First-principles data

Formula; Space group; Case; Theory; Remark; Result; experiment
SnO2; P6222; -; GGA-PBEsol; -; "lowest zone-center optical phonon frequency (negative if imaginary) -91.95 cm-1; direction-averaged optical dielectric constant 3.082; polarization-averaged long-wavelength refractive index 1.756; linear birefringence (e-ray index minus o-ray index) 0.022"; "SnO2 (cassiterite (rutile), P42/mnm): size of the birefringence = 0.097 (at 589 nm); SnO2 (rutile, P42/mnm): electronic permittivity = 4, refractive index = 2.006"
orthorhombic SnO (tin monoxide); Cmce; optimized starting from the Cmc2_1 phase; DFT-LDA; -; atomic volume 16.5 A^3/atom; SnO (P4/nmm): volume = 18.13 Å³/atom (296 K, diffraction)
Al3B3N5P; P3m1; -; PBE+D3(BJ); without LO-TO splitting; highest-frequency Γ mode without LO–TO splitting 1124 cm-1; -
CdInGaS4; P222; -; r²SCAN+rVV10; doubtful: it includes the strain energy of another functional's geometry; E_f -0.84 eV per atom; -
rhombohedral Ga₇CCl₁₂; R-3; at 2 GPa; GGA-PBE; -; "lattice constant a 12.74 Å; unit-cell parameter c 8.934 Å; calculated density 3.669 g cm⁻³; average nearest-neighbor distance ⟨d_NN⟩ 2.394 Å; distance from carbon to the closest atom in its first coordination shell 2.302 Å; maximum distance from C to its first-shell neighbors 2.302 Å"; -
hexagonal Pd₂RuCoGe₂; P-6m2; -; GGA-PBEsol; doubtful; highest spin moment of any atom 0.270 μ_B; -
trigonal AlBNP; P3m1; -; DFT-LDA; -; DOS near E_F (about ±0.2 eV) 0.202 states/eV per atom; -
rorisite (CaFCl); P4/nmm; biaxial ε_∥ = +1.2%, (100) plane; PET-MAD-S 1.6 (machine-learned potential); -; atomic volume 17.4 A^3/atom; unstrained CaFCl (P4/nmm): volume = 17.23 Å³/atom (diffraction)
TiMn₂ Laves phase; -; -; GGA-PBE; -; atomic volume 12.7 A^3/atom; volume = 13.27 Å³/atom (diffraction)
orthorhombic FeCoPtNi; Pmmm; +1.8% [001]/[010] shear strain; revPBE; -; net spin moment 1.44 μB per atom; unstrained Fe0.25Co0.25Ni0.25Pt0.25 (alloy, Fm-3m): saturation moment per atom = 1.464 μB (magnetization isotherm at 50 K)
h-boron nitride; P6₃/mmc; biaxial ε_∥ = +1.2%, (0001) plane; rVV10; -; "lattice constant a 2.549 Å; unit-cell parameter c 6.667 Å; calculated density 2.196 g cm⁻³; average nearest-neighbor distance ⟨d_NN⟩ 1.472 Å; distance from boron to the closest atom in its first coordination shell 1.472 Å; maximum distance from B to its first-shell neighbors 1.472 Å"; "unstrained BN (hexagonal, P63/mmc): a = 2.51, c = 6.69 Å (293 K); unstrained BN (layered, graphite-like, P63/mmc): density = 2.25 g/cm³"
Re3P; I-42m; -; GGA-PBEsol; -; E_f -0.09 eV per atom; -
hexagonal Mg₂SbTe₂; P6₃/mmc; -; PBE+D3(BJ); -; "lattice constant a 4.402 Å; unit-cell parameter c 16.20 Å; calculated density 5.198 g cm⁻³; average nearest-neighbor distance ⟨d_NN⟩ 2.864 Å"; -
tetragonal CoNi₂Al₃; P4/mmm; biaxial ε_∥ = +1%, (001) plane; CHGNet 0.3.0 (machine-learned potential); -; atomic volume 11.9 A^3/atom; -
Cd3PdN; Pm-3m; -; r²SCAN; -; atomic volume 18.1 A^3/atom; -
orthorhombic ZrMoGeSi₃; Amm2; -2.25% [100] uniaxial strain, lateral dimensions fixed; GGA-PBEsol; -; "DOS near E_F (about ±0.2 eV) 0.389 states/eV per atom; energy difference ΔE with respect to the unstrained lattice 8.451 meV per atom; tension-positive uniaxial stress -7.932 GPa"; -
Sn6C5Ge; P3m1; -; AM05; doubtful; DOS near E_F (about ±0.4 eV) 0.190 states/eV per atom; -
orthorhombic LaLuNi₂O₆; Imm2; FM state; PBE+U; -; net spin moment 0.20 μB per atom; -
trigonal SnTe₂ (tin ditelluride); P-3m1; -; PBE+D3(BJ); -; atomic volume 30.1 A^3/atom; -
Cs3MnFe2F9; P63/mmc; -; PBE+U; -; net spin moment 0.00 μB per atom; -
murdochite-type Ni₆MnO₈; Fm-3m; -; GGA-PBE; not the ground state; "lattice constant a 8.394 Å; calculated density 6.009 g cm⁻³; average nearest-neighbor distance ⟨d_NN⟩ 2.012 Å"; a = 8.306 Å (cubic, powder X-ray diffraction)
1T-platinum disulfide; -; -; rev-vdW-DF2; -; atomic volume 18.1 A^3/atom; volume = 18.26 Å³/atom (diffraction)
AlSb; F-43m; -3.6% biaxial strain in the (001) plane, other dimensions held; r²SCAN; -; lowest zone-center optical phonon frequency (negative if imaginary) 340.2 cm-1; -
orthorhombic FeCoPdNi; Pmmm; -; MACE-MPA-0 (machine-learned potential); -; "isotropic shear modulus μ (Hill approximation) 90.75 GPa; Hill-averaged Young's modulus 233.3 GPa"; -
monoclinic ordered AlP₀.₂₅As₀.₇₅; Pc; -; GGA-PBEsol; -; "calculated density 3.389 g cm⁻³; average nearest-neighbor distance ⟨d_NN⟩ 2.414 Å; lattice constant a 6.891 Å; unit-cell edge length b 7.960 Å; unit-cell parameter c 6.890 Å; angle between the a and c axes of the conventional cell 109.4 deg"; -
monoclinic Ba₃HfTi₂O₉; Cm; biaxial ε_∥ = -0.75%, (001) plane; GGA-PBEsol; -; "maximum distance from Ba to its first-shell neighbors 2.900 Å; strain component in the direction normal to (001) 0.360 %"; -
LaAlO3; P3m1; -; HSE; -; calculated min. direct gap 3.989 eV; LaAlO3 (perovskite, R-3c): band gap = 5.6 eV
monoclinic ordered Sc₀.₅Ga₀.₅N; C2; -; PET-OMAD-S (machine-learned potential); -; atomic volume 10.3 A^3/atom; -
tetragonal LaAlGe (lanthanum aluminum germanide); I4₁md; -; MS2; doubtful; DOS near E_F (about ±0.2 eV) 0.187 states/eV per atom; -
wurtzite aluminum arsenide; -; +3% equibiaxial strain in (0001), other strain components zero; DFT-LDA; -; "average nearest-neighbor distance ⟨d_NN⟩ 2.479 Å; distance from arsenic to the closest atom in its first coordination shell 2.479 Å; maximum distance from As to its first-shell neighbors 2.498 Å"; -
LaSi2; P6/mmm; -; GGA-PBE; doubtful: differences from other cells or methods may come from unequal k-meshes, smearings or other settings; lowest zone-center optical phonon frequency (negative if imaginary) 84.49 cm-1; -
Sn2Ge2Se3Te; Pm; -0.8% uniaxial strain along [010]; rev-vdW-DF2; -; atomic volume 26.8 A^3/atom; -